Ba3SrSb2O9 (P-1): calculated and measured properties

### Volume
| source | value | notes |
|---|---|---|
| r2SCAN | 16.4 Å³/atom | calculated |
| lab | 16.27 Å³/atom | 298 K, diffraction |